When LiCuIn$_{2}$Se$_{4}$ (I$\bar{4}$) is calculated with hybrid DFT (HSE06), the calculated lowest direct bandgap is 1.53 eV. As measured, LiCuIn2Se4 (alloy, I-42d) has a band gap of 1.5 eV.